{"formula": "K2MgSn", "sg": "#63", "xc": "a learned potential, on a structure that the potential relaxed and DFT didn't", "V_MLIP (MLIP-relaxed geometry, not DFT-relaxed) [A^3/atom]": 37.67, "MLFF formation energy E_form of the MLFF-optimised structure without DFT re-optimisation [eV per atom]": -0.211, "ML-potential decomposition energy (negative if stable, structure relaxed by the potential and not by DFT) [meV atom⁻¹]": -12}
{"formula": "MgH8SO8", "sg": "#1", "xc": "a learned potential, on a structure that the potential relaxed and DFT didn't", "V_MLIP (MLIP-relaxed geometry, not DFT-relaxed) [A^3/atom]": 8.77, "MLFF formation energy E_form of the MLFF-optimised structure without DFT re-optimisation [eV per atom]": -1.502, "ML-potential decomposition energy (negative if stable, structure relaxed by the potential and not by DFT) [meV atom⁻¹]": 18, "expt.": "MgH8SO8 (P21/c): volume = 8.84 Å³/atom (diffraction); MgH8SO8 (starkeyite, P21/c): formation enthalpy = -2496.6 kJ/mol (298 K)"}
{"formula": "ZrPd2Zn", "sg": "#123", "xc": "a learned potential, on a structure that the potential relaxed and DFT didn't", "V_MLIP (MLIP-relaxed geometry, not DFT-relaxed) [A^3/atom]": 15.82, "MLFF formation energy E_form of the MLFF-optimised structure without DFT re-optimisation [eV per atom]": -0.650, "ML-potential decomposition energy (negative if stable, structure relaxed by the potential and not by DFT) [meV atom⁻¹]": 83}
{"formula": "CsCuMnF5", "sg": "C2/m", "xc": "a learned potential, on a structure that the potential relaxed and DFT didn't", "V_MLIP (MLIP-relaxed geometry, not DFT-relaxed) [A^3/atom]": 14.76, "MLFF formation energy E_form of the MLFF-optimised structure without DFT re-optimisation [eV per atom]": -2.548, "ML-potential decomposition energy (negative if stable, structure relaxed by the potential and not by DFT) [meV atom⁻¹]": 47}